DFT results

SrGaS₃ (P1̄)
functional: the learned potential PET-MAD, at its own relaxed structure and not DFT's
volume V after geometry optimisation with a machine-learned force field: 24.18 Å³/atom
ML-potential energy of formation for structures optimised with the same potential: -1.381 eV atom⁻¹
ΔE_MLIP vs. competing phases (all phases MLIP-relaxed): 83 meV atom⁻¹

Na₃LaOs₂Si₂O₁₂ (C2)
functional: HSE06 hybrid DFT
calculated minimum vertical gap between the valence and conduction bands: 2.42 eV
theoretical density: 6.10 g/cm^3
energy above the lowest-energy combination of other phases: 126 meV atom⁻¹

LaScC₂ (Pm)
functional: r²SCAN+rVV10
remark: the magnetic order is undecided
maximum local magnetic moment: 0.05 μB
net magnetization: 0.06 T
absolute spin polarisation at the Fermi level: 14 %

Ac₄Mn₃PdO₁₂ (R3̄)
functional: r²SCAN+U
calculated bandgap: 0.46 eV

Be₃Sb₂P₄ (P1̄)
functional: r²SCAN+rVV10
cell volume per atom: 19.4 Å³/atom

LiCuIn₂Te₄ (P222₁)
functional: r²SCAN+rVV10
cell volume per atom: 31.0 Å³/atom

SiB₂ (C2/m), spin-paired calculation
functional: r2SCAN meta-GGA
cell volume per atom: 11.5 Å³/atom

GaHfSbO₆ (P2₁2₁2₁)
functional: r²SCAN+rVV10
cell volume per atom: 11.1 Å³/atom

MgNb (P4/nmm)
functional: r2SCAN meta-GGA
E_f: 0.07 eV atom⁻¹

Mg₂Ga₂PN₅ (Cm)
functional: r²SCAN+rVV10
cell volume per atom: 11.0 Å³/atom

FeGeAs (Pmn2₁)
functional: r2SCAN meta-GGA
total magnetic moment per atom: 0.00 μ_B/atom

Na₃Ni₇Al₆O₂₄(100) (Amm2)
functional: r2SCAN meta-GGA
remark: perhaps lowered by a distortion
specific surface energy: 0.61 J/m2

rutile TiO₂
functional: r²SCAN+rVV10
E_f: -3.37 eV atom⁻¹
expt.: formation enthalpy = -945 kJ/mol (rutile, 298.15 K)

LiZr2S3 (P63/mmc)
functional: r2SCAN meta-GGA
theoretical density: 4.47 g/cm^3
energy above the lowest-energy combination of other phases: 20 meV atom⁻¹
atomisation energy per atom: 5.41 eV atom⁻¹
DOS at the Fermi level: 0.48 per eV per atom

Fe₅Si₃ (I4₁/amd)
functional: r2SCAN meta-GGA
modulus of rigidity: 155 GPa
modulus of elasticity: 391 GPa
expt.: Fe5Si3 (P63/mcm): Young's modulus = 225 GPa (polycrystal, 273 K, flexural resonance)

C₆ON₄Se₄ (Cm)
functional: G0W0 with the Bethe-Salpeter equation (from r²SCAN)
lowest direct exciton energy (G0W0+BSE): 1.34 eV
calculated exciton binding energy included in the optical gap: 0.72 eV
S_1 exciton binding energy on the G₀W₀ band structure: 0.72 eV